Compound & Space group & Case & Theory & Volume [Å³ per atom] & experiment \\
\hline
MgLu$_{2}$S$_{4}$ thiospinel & - & - & PET-OMat-S (machine-learned potential) & 23.7 & volume = 23.44 Å³/atom (diffraction) \\
YScInN$_{3}$ & P3m1, trigonal & - & DFT (r2SCAN) & 12.9 & - \\
TaVO$_{5}$ & Pm, monoclinic & - & DFT (PBE) & 12.9 & TaVO5 (Pnma): volume = 16.19 Å³/atom (diffraction) \\
CoNiAl$_{2}$ & P2$_{1}$, monoclinic & at a pressure of 3 GPa & PET-OMat-S (machine-learned potential) & 12.0 & - \\
alpha-NiS & P63/mmc & started as P-3m1 & MACE-MPA-0 (machine-learned potential) & 13.5 & volume = 13.71 Å³/atom (300 K, diffraction) \\
spinel LiTi$_{2}$O$_{4}$ & - & biaxially strained by +1.5% in the (001) plane & GFN1-xTB (tight binding) & 8.1 & unstrained LiTi2O4 (Fd-3m): volume = 10.55 Å³/atom (diffraction) \\
NaCrMnO4 & Pnma & - & PBE+U & 10.3 & - \\
half-Heusler NbCoSb & F-43m, cubic & biaxially strained by +2.4% in the (001) plane & DFT (r2SCAN) & 18.0 & - \\
ordered Ta$_{0.5}$Nb$_{1.5}$AsBi & Cm, monoclinic & biaxially strained by -1.5% in the (010) plane & PET-OMat-S (machine-learned potential) & 20.3 & - \\
rock-salt SrS & Fm-3m & - & PET-MAD-S 1.6 (machine-learned potential) & 27.7 & volume = 27.27 Å³/atom (diffraction) \\
ordered AlSb$_{0.25}$As$_{0.75}$ & P-43m, cubic & -3% axial strain in the [001] direction & PBEsol+D3(BJ) & 23.6 & - \\
NbZrO$_{4}$ & Pc, monoclinic & - & DFT (PBEsol) & 10.8 & - \\